Calculated properties

| Compound | Symmetry | Functional | Remark | Result | measured |
|---|---|---|---|---|---|
| Sr2CeIrO6 | P21/c, #14 | HSE | doubtful | calculated bandgap 1.14 eV | band gap = 0.3 eV (activation fit to high-temperature resistivity) |
| Ta2SnSe4 | Imm2, #44 | r2SCAN+SOC | - | near-Fermi-level density of states (DOS, window half-width ≈ 0.2 eV) 0.366 states/eV per atom | - |